Compound	Symmetry	Case	Theory	Result	experiment
ordered KTe0.5Se1.5(102) surface	P21/c, no. 14	-	r2SCAN+rVV10	surface energy γ 0.23 J m-2	-
Ag2BeSiTe4	I-4, no. 82	-	HSEsol	theoretical E_g (direct) 1.90 eV; ρ_calc 5.84 g/cm3; energy above the lowest-energy combination of other phases -13 meV/atom	-
double perovskite Sr2CuIrO6	-	-	r2SCAN meta-GGA	theoretical bandgap 0.55 eV	-
LuTiTaO6	P21/c, no. 14	-	r2SCAN meta-GGA	magnetic moment per atom 0.00 μ_B/atom	-
Sr3Bi2Nb3O14	P-1, no. 2	-	r2SCAN with the gap of HSE06, with independent particles	extinction coefficient k of the film at 365 nm 0.15; n (film, λ = 365 nm) 2.12	-
Ba3SrMo4O16	P1	-	AMSET without the carriers' screening of phonons (r2SCAN's bands fitted to HSE06's, with spin-orbit coupling)	relative contribution of polar optical phonons to electron scattering in the pure crystal at 900 K 98 %; n-type power factor anisotropy at 900 K (AMSET, best-axis peak over worst-axis value at the same doping) 2.8; (S²σ)_max along the best-performing axis (n-type, T = 900 K, AMSET) 0.5 μW/(cm K²); AMSET n-type conductivity at 900 K for n = 10¹⁹ cm⁻³ 0.00 S/cm; AMSET-calculated mobility at 900 K for an electron concentration of 10¹⁹ cm⁻³ 0.0 cm²/(V s)	-
Y10Sn3Te3	P-62m	-	Meep, on r2SCAN	wire-grid PER at 193 nm 19.9 dB; wire-grid transmission for the passed polarisation at 193 nm 30 %	-
Pa2Os	I4/mcm, no. 140	-	r2SCAN+rVV10	modulus of elasticity in shear 37 GPa; E-modulus 103 GPa	-
Li2ErCuBr6	C2, no. 5	-	HSEsol	mean atomic volume 26.1 Å3/atom	-
Ca3Pd2Zn9	Immm, no. 71	-	r2SCAN meta-GGA	magnetic moment per atom 0.00 μ_B/atom	-
mitrofanovite Pt3Te4	R-3m	-	Eliashberg theory (on r2SCAN's linear response, with PBEsol's spin-orbit correction)	Sommerfeld coefficient γ (r2SCAN, SOC-corrected where applicable) 7.06 mJ/(mol K²); anisotropic Eliashberg T_c (r2SCAN, with any spin-orbit correction) 0.0 K; electron-phonon interaction constant λ 0.31; isotropic Migdal–Eliashberg critical temperature 0.0 K; product λ⟨ω²⟩ of EPC constant and mean square phonon frequency in r2SCAN, with any SOC correction 52 meV²; r2SCAN logarithmically averaged phonon energy ħω_log, with the spin-orbit coupling correction if any 10.0 meV	-
Mn5Co6Ga(10-10) surface	P-3m1, no. 164	-	r2SCAN meta-GGA	surface energy γ 2.47 J m-2	-
alpha-nickel(II) molybdate	-	-	r2SCAN+U	ρ_calc 4.92 g/cm3; energy above the lowest-energy combination of other phases -61 meV/atom	-
Sc3Ir3Ge2B	P-62m, no. 189	-	isotropic Eliashberg theory in r2SCAN	superconducting critical temperature T_c (isotropic Migdal–Eliashberg, r2SCAN) 1.3 K	-
arsenious sulfide (As2S3)	Pnma, no. 62	(100) surface plane	r2SCAN+rVV10	surface energy γ 0.20 J m-2	-
ZnPdF6	R-3	-	rev-vdW-DF2	ρ_calc 4.87 g/cm3; energy above the lowest-energy combination of other phases -70 meV/atom	density = 4.9 g/cm³ (LiSbF6 type, X-ray)
rhombohedral zinc thioindate	R3m, no. 160	-	strained cells' levels (r2SCAN, without spin-orbit coupling)	CBM deformation potential E_def 4.7 eV	-
Cd4BeTe5	I-4, no. 82	-	Boltzmann equation in r2SCAN	ratio of coherence conductivity κ_c to total lattice thermal conductivity κ_L at 300 K (BTE with the r2SCAN functional) 2.24 %; highest-to-lowest directional ratio of lattice thermal conductivity κ_l at 300 K obtained by solving the BTE with r2SCAN force constants 1.14; smallest principal value of the lattice thermal conductivity tensor at 300 K from the Boltzmann transport equation with r²SCAN 3.53 W/mK; mean relative phonon linewidth at 300 K (BTE, r2SCAN) 1.34 %; isotropic average of the lattice thermal conductivity at 300 K at the r2SCAN level 3.87 W/mK	-
CuBeGaSe3	Cm, no. 8	-	r2SCAN+rVV10	lattice contribution to the thermal conductivity along a at 300 K (Boltzmann transport, r2SCAN functional) 11.15 W/mK; BTE-calculated b-direction phonon thermal conductivity κ_ph at 300 K in r2SCAN 13.06 W/mK; lattice thermal conductivity κ_L in the c direction at 300 K from the phonon BTE with the r2SCAN functional 10.16 W/mK; mean free path above which phonons carry half of the heat at 300 K (Boltzmann transport, r²SCAN) 165.0 nm; lattice contribution to the thermal conductivity at 300 K (directional average, single isotope per element, r2SCAN + BTE) 11.84 W/mK; 4ph scattering rate Γ_4ph normalised by the total rate for heat-carrying modes at 300 K (BTE with r2SCAN force constants) 12.2 %	-
DyHCl2(001) surface	P21/m, no. 11	-	r2SCAN+rVV10	surface energy γ 0.11 J m-2	-
iodine oxytrifluoride (IOF3)	P212121, no. 19	-	r2SCAN+D4	ΔH_f -1.31 eV/atom	-
BaMg4Pb2	P42/mnm, no. 136	without spin polarization	r2SCAN meta-GGA	bulk modulus B_0 37 GPa	-
Sr3Hf2O7	Ccce, no. 68	-	r2SCAN+rVV10	mean atomic volume 14.4 Å3/atom	-
HfVO4	P2/c, no. 13	-	r2SCAN meta-GGA	ρ_calc 7.92 g/cm3; energy above the lowest-energy combination of other phases 25 meV/atom; E_coh 6.93 eV/atom	-
FeGa2Se4	P-42m, no. 111	-	r2SCAN meta-GGA	magnetic moment per atom 0.00 μ_B/atom	-
Ag2ZnSiO4	Pc, no. 7	-	strained cells' stresses (r2SCAN)	longitudinal modulus C_L as entered in AMSET 138 GPa	-
Ti4ON	Fdd2, no. 43	spin-orbit: if heavy	r2SCAN meta-GGA	phonon-limited resistivity at 300 K along the most conductive direction (r2SCAN, with any spin-orbit correction) 26.62 μΩ-cm; ρ_max/ρ_min over directions (r2SCAN, SOC-corrected where applicable) 2.83; phonon-limited resistivity at 77 K from the Ziman formula (r2SCAN, including any spin-orbit correction) 3.93 μΩ-cm; relative increase in electron-phonon resistivity with temperature at 300 K in r²SCAN (spin-orbit correction included, if any) 0.423 % per K; electron Drude lifetime τ_D at T = 300 K from r2SCAN, with spin–orbit correction if any 10.9 fs; Drude plasma frequency from r2SCAN, SOC-corrected where applicable 3.13 eV	-
Heusler Ru2FeSn(331) surface	-	-	r2SCAN meta-GGA	surface energy γ 2.23 J m-2	-
SrCaGe	Pnma, no. 62	-	r2SCAN meta-GGA	modulus of elasticity in shear 24 GPa; E-modulus 60 GPa	-
tritantalum pentanitride (Ta3N5)	Cmcm, no. 63	-	r2SCAN meta-GGA	mean atomic volume 12.8 Å3/atom	volume = 12.73 Å³/atom (diffraction)
ordered Ba0.2Sr0.8O	C2/m, no. 12	-	r2SCAN meta-GGA	mean atomic volume 18.0 Å3/atom	-
Li5NbO5	C2/m, no. 12	-	r2SCANh, of the electrons alone, at long wavelengths	optical anisotropy Δn 0.087; optical refractive index 1.860	-